When trigonal Cr$_{5}$S$_{6}$ is calculated with SevenNet-l3i5 (machine-learned potential) (remark: not the ground state), the average volume per atom is 16.2 Å³ per atom. As measured, it has a volume of 16.21 Å³/atom (diffraction).

When MgCd$_{2}$SSe$_{2}$ (space group #164) is calculated with DFT-LDA, the average volume per atom is 20.0 Å³ per atom.

When SrCuSBr (space group P4/nmm) is calculated with HSE06 hybrid DFT, the average volume per atom is 23.6 Å³ per atom.

When Ti3Ru4Sb (space group R-3m) is calculated with DFT (PBEsol), the average volume per atom is 14.6 Å³ per atom.